Pb2SeS [R-3m]
functional: HSE
theoretical band gap: 0.76 eV
experimental value: PbS0.5Se0.5 (alloy, Fm-3m): band gap = 0.33 eV (300 K)

EuMg2In5 [No. 123]
functional: GGA-PBE
shear modulus: 22 GPa
Young's modulus: 56 GPa